{"formula": "Cu(100) with Sb in a quarter of its top layer", "xc": "RPBE", "remark": "the added element's arrangement is assumed", "work function [eV]": 4.25}
{"formula": "Si2 W1", "case": "(2 1 -1) surface plane, C11b structure, unreconstructed, vicinal to (110), lowest-energy edge termination in PBEsol at midway chemical potentials, whose least coordinated atom is Si with 5 neighbours, stoichiometric", "xc": "r2SCAN+rVV10 on rescaled PBEsol geometries", "remark": "not checked against measurements", "work function [eV]": 4.65}
{"formula": "Al3 Sc1(2 4 3) surface", "case": "L12 structure, unreconstructed, vicinal to (111), second lowest-energy edge termination in PBEsol at midway chemical potentials, whose least coordinated atom is Al with 6 neighbours, with 0.33 fewer Sc atoms per period than the crystal and its terraces would have", "xc": "RPBE on rescaled PBEsol geometries", "remark": "not checked against measurements", "work function [eV]": 4.22}
{"formula": "HfSi", "sg": "Pnma", "case": "(111) surface, outer planes as cut: Si/Hf/Hf/Si at depths of 0.0/0.3/0.6/0.9 Å, axes: 6.9 × 3.8 × 5.2 Å", "xc": "rev-vdW-DF2", "remark": "not checked against measurements", "work function [eV]": 4.27}
{"formula": "Al1 Ru1(2 1 0) surface", "sg": "Pm-3m", "case": "outer planes as cut: Ru/Al/Ru/Al at depths of 0.0/0.7/1.3/2.0 Å", "xc": "r2SCAN+rVV10//rev-vdW-DF2", "remark": "not checked against measurements", "work function [eV]": 4.44}
{"formula": "Mo5Si3", "sg": "I4/mcm", "case": "(100) surface, outer planes as cut: Mo2/Si2/Mo2/Mo2 at depths of 0.0/0.9/1.4/1.9 Å, axes: 9.7 × 9.7 × 4.9 Å", "xc": "optB88-vdW//rev-vdW-DF2", "remark": "not checked against measurements", "work function [eV]": 4.21}
{"formula": "Rh2 Si1(1 1 0) surface", "sg": "Pnma", "case": "outer planes as cut: Si/Rh/Rh/Rh at depths of 0.0/0.2/0.6/0.8 Å, axes: 5.5 × 3.9 × 7.4 Å", "xc": "RPBE//rev-vdW-DF2", "remark": "not checked against measurements", "work function [eV]": 4.58}
{"formula": "Ni1 Si2(1 1 2) surface", "case": "fluorite structure, unreconstructed, terrace ending in a whole Si-Ni-Si layer, vicinal to (111), lowest-energy edge termination in PBEsol at midway chemical potentials, whose least coordinated atom is Si with 5 neighbours, stoichiometric", "xc": "r2SCAN+rVV10 on rescaled PBEsol geometries", "remark": "not checked against measurements", "work function [eV]": 4.96}
{"formula": "Al1 Cu1(0 0 1) surface", "sg": "C2/m", "case": "outer planes as cut: Al/Al/Cu2/AlCu at depths of 0.0/0.2/1.5/2.8 Å, axes: 12.1 × 4.1 × 6.9 Å", "xc": "rev-vdW-DF2", "remark": "not checked against measurements", "work function [eV]": 4.26}
{"formula": "Al5 W1(10-11) surface", "sg": "P6322", "case": "outer planes as cut: Al/Al/Al/Al at depths of 0.0/0.3/0.6/1.0 Å, number 2 by rising energy of 3 such terminations, which differ deeper down", "xc": "optB88-vdW//rev-vdW-DF2", "remark": "not checked against measurements", "work function [eV]": 4.35}
{"formula": "N1 Ti1(1 1 2) surface", "sg": "Fm-3m", "case": "miscut from nitrogen-terminated (111), not reconstructed, energetically preferred edge in PBEsol at the middle of the chemical potential range, most undercoordinated atom N with 3 neighbors, 0.33 N atoms per period short of the bulk-plus-terrace count", "experimental value": "N1 Ti1 (Fm-3m): work function = 3.9 eV (device electrode)", "xc": "r2SCAN+rVV10 on rescaled PBEsol geometries", "remark": "not checked against measurements", "work function [eV]": 5.35}
{"formula": "ScSi", "sg": "Cmcm", "case": "(021) surface, outer planes as cut: Sc/Sc/Si/Si at depths of 0.0/0.2/1.3/1.8 Å, axes: 4.0 × 9.9 × 3.7 Å", "xc": "r2SCAN+rVV10//rev-vdW-DF2", "remark": "not checked against measurements", "work function [eV]": 3.24}
{"formula": "Ir(1 0 0) surface", "sg": "Fm-3m", "case": "slab t = 15.4 Å, (1×1) relaxed, layer spacing at cut d = 1.92 Å", "experimental value": "Ir (fcc, Fm-3m): work function = 5.67 eV ((100) face, field emission retarding potential)", "xc": "r²SCAN", "work function [eV]": 5.65}
{"formula": "Al2 Pt1(1 1 1) surface", "sg": "Fm-3m", "case": "outer planes as cut: Al/Pt/Al/Al at depths of 0.0/0.9/1.7/3.4 Å", "xc": "r2SCAN+rVV10//rev-vdW-DF2", "remark": "not checked against measurements", "work function [eV]": 4.25}
{"formula": "Ir1 Si1(1 0 1) surface", "sg": "Pnma", "case": "outer planes as cut: Ir2/Si/Si/Si at depths of 0.0/0.2/0.7/1.7 Å, axes: 5.6 × 3.3 × 6.3 Å", "experimental value": "Ir1 Si1 (Pnma): work function = 5.08 eV (photoemission in UHV)", "xc": "r2SCAN+rVV10//rev-vdW-DF2", "remark": "not checked against measurements", "work function [eV]": 4.75}
{"formula": "Al1 Ni1", "sg": "Pm-3m", "case": "(2 -1 1) surface plane, unreconstructed, vicinal to Al-ended (100), second lowest-energy edge termination in PBEsol at midway chemical potentials, whose least coordinated atom is Ni with 8 neighbours, with 1 fewer Al atom per period than the crystal and its terraces would have", "xc": "LDA on rescaled PBEsol geometries", "remark": "not checked against measurements", "work function [eV]": 4.62}